{"compound": "CdSn5Se6", "space_group": "C2/m, monoclinic", "system": "(010) face, 12.5 Å thick", "method": "TM", "remark": "doubtful: it includes the strain energy of another functional's geometry", "surface energy per unit area [J m⁻²]": 0.36}
{"compound": "HfTeSe4", "space_group": "P2/m, monoclinic", "system": "freestanding sheet, 1-layer slab", "method": "LAK", "electron affinity χ [eV]": 4.42}
{"compound": "Ni5Ge2", "space_group": "Cccm", "system": "neutral Ni-on-Ge antisite, 28-atom cell, Ni-rich", "method": "vdW-DF2", "remark": "doubtful: it includes the strain energy of another functional's geometry", "formation enthalpy [eV]": 0.25}
{"compound": "BaGaSnH", "space_group": "P3m1", "method": "vdW-DF2", "calculated highest occupied to lowest unoccupied eigenvalue gap [eV]": 0.000}
{"compound": "Bi2Te2Se", "space_group": "Cm, monoclinic", "method": "r²SCAN+rVV10", "remark": "doubtful: it includes the strain energy of another functional's geometry", "E_f [eV/atom]": -0.30, "observed": "Bi2Te2Se (R-3m): formation enthalpy -101.6 kJ/mol (powder, 298 K, EMF of concentration cells)"}
{"compound": "ordered Hf0.75Zr0.25S2", "system": "point defect Se_S (next to 2 Hf and 1 Zr) in a sheet, 1 out of 24", "method": "N12-SX", "calculated largest energy gap near the Fermi level [eV]": 2.076, "calculated highest occupied to lowest unoccupied eigenvalue gap [eV]": 2.076}
{"compound": "Hf2VN3", "space_group": "P-3m1, trigonal", "system": "(10-10) face, 5.4 Å thick", "method": "HSE12+SOC", "remark": "doubtful: it includes the strain energy of another functional's geometry", "surface energy per unit area [J m⁻²]": 2.20}
{"compound": "ordered In0.5Ga0.5S0.5Se0.5", "space_group": "Pmn2_1, orthorhombic", "system": "(100) face, 11.7 Å thick", "method": "r²SCAN", "electron affinity χ [eV]": 4.01}
{"compound": "ilmenite-type lithium niobate", "system": "vanadium on the Nb site, 1 out of 8", "method": "N12", "remark": "doubtful: it includes the strain energy of another functional's geometry", "ΔE_sub [eV]": 1.55}
{"compound": "NbAuAl", "space_group": "I4mm", "system": "(110) surface, 8.4 Å film", "method": "MS0", "D(E) averaged from about 0.2 eV below to about 0.2 eV above E_F [states/eV per atom]": 0.529}
{"compound": "ZIS", "system": "point defect V_Zn (q = 0) in a sheet, 28-atom supercell, referenced to the pure elements", "method": "GGA-PBEsol", "formation enthalpy [eV]": 4.01}
{"compound": "Sn3Si4C3", "space_group": "Cm, monoclinic", "system": "point defect V_Sn (q = 0) (site 1 of 3), 30-atom supercell", "method": "N12", "remark": "doubtful: a label or description may not fit the structure that was computed", "D(E) averaged from about 0.4 eV below to about 0.4 eV above E_F [states/eV per atom]": 0.161}
{"compound": "Ag2GaBSe4", "space_group": "I-4", "system": "Al substituting for Ga, 1 in 4", "method": "r²SCAN", "unit-cell edge length a [Å]": 5.879, "cell length c [Å]": 10.15, "average bond length at the dopant site (4 nearest neighbors) [Å]": 2.404, "relative change in volume per atom [%]": -0.140}
{"compound": "Hf2ZrN", "space_group": "Cmmm, orthorhombic", "system": "(100) face, 7.2 Å thick", "method": "r²SCAN", "average nearest-neighbor distance ⟨d_NN⟩ [Å]": 2.237, "film thickness measured between the outermost atomic centers [Å]": 5.165, "shortest interatomic distance [Å]": 2.185}
{"compound": "SrScCuTe3", "space_group": "Cmcm, orthorhombic", "method": "GGA-PBEsol", "E_f [eV/atom]": -1.12}
{"compound": "cinnabar-type cadmium telluride", "system": "point defect Au_Cd, 1 out of 12", "method": "GGA-PBEsol", "remark": "doubtful", "ΔE_sub [eV]": 1.03}
{"compound": "ScInGa2O6", "space_group": "Cm", "system": "N substituting for O (next to 3 Ga), 1 in 18", "method": "HSE", "calculated largest energy gap near the Fermi level [eV]": 3.275, "calculated highest occupied to lowest unoccupied eigenvalue gap [eV]": 3.275, "net spin magnetisation per cell [Bohr magnetons]": 1, "largest single-site spin moment (m_max) [Bohr magnetons]": 0.736}
{"compound": "Y5Ir2Ga", "space_group": "Fmmm, orthorhombic", "method": "HSE", "D(E) averaged from about 0.4 eV below to about 0.4 eV above E_F [states/eV per atom]": 0.773}
{"compound": "LaPdIn", "space_group": "P-62m, hexagonal", "system": "(10-10) face, 19.7 Å thick", "method": "GGA-PBEsol", "D(E) averaged from about 0.2 eV below to about 0.2 eV above E_F [states/eV per atom]": 0.812}
{"compound": "LaRhSiN", "space_group": "P4/nmm, tetragonal", "system": "(100) face, 7.9 Å thick", "method": "GGA-PBEsol", "surface energy per unit area [J m⁻²]": 1.64}
{"compound": "Cu2PSe4", "space_group": "I-42m, tetragonal", "system": "(101) face, 9.7 Å thick", "method": "HISS", "D(E) averaged from about 0.2 eV below to about 0.2 eV above E_F [states/eV per atom]": 0.557}
{"compound": "LiCaGaF6", "space_group": "P312, trigonal", "method": "r²SCAN+D3(BJ)-ATM+SOC", "E_f [eV/atom]": -3.46}
{"compound": "Pd3Sb2", "space_group": "Ibam, orthorhombic", "method": "MACE-MPA-0 (machine-learned potential)", "K_0 [GPa]": 100}
{"compound": "LaInPo2", "space_group": "Amm2, orthorhombic", "system": "(010) face, 8.9 Å thick", "method": "HISS+SOC", "calculated E_gap [eV]": 0.93}